Simulation summary

Q: What does PBE+D3(BJ) give for Al4SSeTe2 (space group No. 156)?
A: The ρ_calc is 3.704 g/cc, the mean distance to the closest neighbouring atom is 2.517 Å, the lattice parameter a is 3.860 Å, the unit cell dimension c is 16.47 Å and the average Al-site bond length (4 nearest neighbors) is 2.540 Å.

Task: estimate the PBEsol result for elpasolite AlF6NaRb2 (space group No. 225).
Answer: ρ_calc 3.865 g/cc, mean distance to the closest neighbouring atom 2.106 Å, lattice parameter a 8.318 Å and average Na-site bond length (6 nearest neighbors) 2.325 Å
Measurements on it find a = 8.309 Å (single crystal, single-crystal X-ray diffraction).

Task: estimate the r2SCAN result for A15 Cr3Si (-1% equibiaxial strain in (110)).
Answer: ρ_calc 6.925 g/cc, mean distance to the closest neighbouring atom 2.289 Å, shortest Cr–neighbor distance in the first coordination shell 2.214 Å, d_max from Cr to its first coordination shell 2.748 Å and lattice strain perpendicular to the (110) planes 0.679 %
When unstrained Cr3Si (A15, Pm-3n) is measured, the density is 6.52 g/cm³ (pycnometric).

Q: What does PBE give for Hg (space group No. 12) (remark: doubtful)?
A: The ρ_calc is 10.97 g/cc, the mean distance to the closest neighbouring atom is 3.422 Å, the b lattice parameter is 3.536 Å, the unit cell dimension c is 8.587 Å and the minimum Hg–neighbor distance d_min is 3.401 Å.
Measurements on Hg (solid, R-3m) find a density of 14.6 g/cm³.

Task: estimate the PBE+D3(BJ) result for HfMo3S8 (space group No. 187).
Answer: ρ_calc 5.502 g/cc, mean distance to the closest neighbouring atom 2.435 Å, lattice parameter a 3.235 Å, unit cell dimension c 24.07 Å and average Hf-site bond length (6 nearest neighbors) 2.486 Å

Task: estimate the PBEsol result for Mg2STe (space group R3m).
Answer: ρ_calc 3.140 g/cc, mean distance to the closest neighbouring atom 2.535 Å, lattice parameter a 4.256 Å, unit cell dimension c 21.07 Å and average Mg-site bond length (4 nearest neighbors) 2.624 Å

Q: What does r2SCAN give for Au2In2S3Se (space group No. 5)?
A: The ρ_calc is 6.494 g/cc, the mean distance to the closest neighbouring atom is 2.400 Å, the lattice parameter a is 12.69 Å, the b lattice parameter is 5.968 Å, the unit cell dimension c is 6.168 Å and the conventional unit-cell parameter β is 119.0 deg.

Task: estimate the PBE result for BInN2 (space group No. 156).
Answer: ρ_calc 5.941 g/cc, mean distance to the closest neighbouring atom 1.754 Å, lattice parameter a 3.076 Å, unit cell dimension c 20.96 Å and average B-site bond length (4 nearest neighbors) 1.766 Å

Q: What does PBEsol give for CrO2Pt (space group No. 12)?
A: The ρ_calc is 10.80 g/cc, the mean distance to the closest neighbouring atom is 1.968 Å, the lattice parameter a is 4.804 Å, the b lattice parameter is 2.915 Å, the unit cell dimension c is 6.309 Å and the conventional unit-cell parameter β is 103.8 deg.

Task: estimate the PBEsol result for GaInP2 (space group No. 156).
Answer: ρ_calc 4.510 g/cc, mean distance to the closest neighbouring atom 2.406 Å, lattice parameter a 3.986 Å, unit cell dimension c 6.594 Å and average P-site bond length (4 nearest neighbors) 2.454 Å

Q: What does PBE give for BN2Sb (space group No. 160)?
A: The ρ_calc is 6.079 g/cc, the mean distance to the closest neighbouring atom is 1.740 Å, the lattice parameter a is 2.913 Å, the unit cell dimension c is 17.91 Å and the average Sb-site bond length (4 nearest neighbors) is 2.287 Å.

Task: estimate the PBE result for CdMg2O3 (space group No. 156).
Answer: ρ_calc 4.220 g/cc, mean distance to the closest neighbouring atom 2.019 Å, lattice parameter a 3.357 Å, unit cell dimension c 8.429 Å and average Mg-site bond length (4 nearest neighbors) 2.020 Å

Task: estimate the rev-vdW-DF2 result for ZrNbSn2S4Se4 (space group P3m1).
Answer: ρ_calc 5.050 g/cc, mean distance to the closest neighbouring atom 2.627 Å, lattice parameter a 3.683 Å, unit cell dimension c 24.23 Å and average Nb-site bond length (6 nearest neighbors) 2.547 Å

Q: What does PBE give for HfSi4Zr3 (space group No. 25)?
A: The ρ_calc is 6.443 g/cc, the mean distance to the closest neighbouring atom is 2.724 Å, the lattice parameter a is 3.920 Å, the b lattice parameter is 7.547 Å, the unit cell dimension c is 4.917 Å and the average Zr-site bond length (12 nearest neighbors) is 2.993 Å.

Task: estimate the rVV10 result for Mo3PtTe8 (space group No. 25).
Answer: ρ_calc 7.739 g/cc, mean distance to the closest neighbouring atom 2.768 Å, lattice parameter a 3.611 Å, b lattice parameter 14.13 Å, unit cell dimension c 6.324 Å and average Pt-site bond length (6 nearest neighbors) 2.812 Å

Task: estimate the PBEsol result for rock-salt GaN (space group Fm-3m).
Answer: ρ_calc 7.392 g/cc, mean distance to the closest neighbouring atom 2.111 Å, lattice parameter a 4.222 Å and average Ga-site bond length (6 nearest neighbors) 2.111 Å
Experimentally, GaN (P63mc) has a density of 6.1 g/cm³ (298 K).

Task: estimate the PBEsol result for Fe3AuZn2 (space group P-3m1).
Answer: ρ_calc 10.55 g/cc, mean distance to the closest neighbouring atom 2.478 Å, lattice parameter a 4.110 Å, unit cell dimension c 5.326 Å and average Fe-site bond length (14 nearest neighbors) 2.708 Å

Q: What does PBEsol give for AsGa4Sb3 (space group No. 215) (ε_[001] = -2%, uniaxial)?
A: The ρ_calc is 5.539 g/cc, the mean distance to the closest neighbouring atom is 2.553 Å, the shortest Sb–neighbor distance in the first coordination shell is 2.627 Å, the d_max from Sb to its first coordination shell is 2.629 Å and the strain averaged over the two transverse directions is 0.663 %.

Q: What does PBEsol give for La2O7Zr2 pyrochlore (ε_[110] = -3%, uniaxial)?
A: The ρ_calc is 6.223 g/cc, the mean distance to the closest neighbouring atom is 2.144 Å, the shortest O–neighbor distance in the first coordination shell is 2.064 Å, the d_max from O to its first coordination shell is 2.328 Å and the strain averaged over the two transverse directions is 0.848 %.
In the lab, unstrained La2O7Zr2 (pyrochlore, Fd-3m) shows a density of 6.0941 g/cm³ (ceramic, theoretical density from XRD cell, X-ray lattice parameter).

Task: estimate the PBE result for GeSn (space group No. 216).
Answer: ρ_calc 5.290 g/cc, mean distance to the closest neighbouring atom 2.692 Å, lattice parameter a 6.217 Å and minimum Sn–neighbor distance d_min 2.692 Å

Task: estimate the PBEsol result for Mn3NZn (space group No. 221).
Answer: ρ_calc 7.810 g/cc, mean distance to the closest neighbouring atom 2.020 Å, lattice parameter a 3.731 Å and average Zn-site bond length (12 nearest neighbors) 2.638 Å
In the lab, it shows a = 3.902 Å (Mn4N type, 293 K).

Task: estimate the PBE result for HfO6SnZr (space group No. 156).
Answer: ρ_calc 8.010 g/cc, mean distance to the closest neighbouring atom 2.201 Å, lattice parameter a 3.576 Å, unit cell dimension c 9.069 Å and average Sn-site bond length (8 nearest neighbors) 2.228 Å

Task: estimate the PBE+D3(BJ) result for 3R-TaSe2 (space group R3m) (started as R3m (form 1)).
Answer: ρ_calc 8.839 g/cc, mean distance to the closest neighbouring atom 2.595 Å, lattice parameter a 3.425 Å, unit cell dimension c 18.80 Å and minimum Ta–neighbor distance d_min 2.594 Å
As measured, TaSe2 (R3m) has a density of 8.6 g/cm³ (3R) and a = 3.437 Å (3R).

Q: What does r2SCAN give for CuAl2-type NiTa2?
A: The ρ_calc is 15.03 g/cc, the mean distance to the closest neighbouring atom is 2.558 Å, the lattice parameter a is 6.196 Å, the unit cell dimension c is 4.841 Å and the average Ta-site bond length (15 nearest neighbors) is 2.984 Å.
In experiments on NiTa2 (I4/mcm), a = 6.216, c = 4.872 Å (diffraction).